{"formula": "wurtzite carborundum", "case": "starting from the wurtzite structure", "xc": "DFT-PBEsol", "remark": "without LO-TO splitting", "highest Γ-point phonon frequency [cm⁻¹]": 826, "experiment": "SiC (3-layer polytype, F-43m): highest zone-centre phonon = 795 cm⁻¹ (Raman)"}
{"formula": "hexagonal rhenium diboride", "case": "at 12 gigapascals", "xc": "DFT-PBEsol", "V/N [Å³ per atom]": 9, "experiment": "ReB2 (P63/mmc) at ambient pressure: volume = 9.08 Å³/atom (diffraction)"}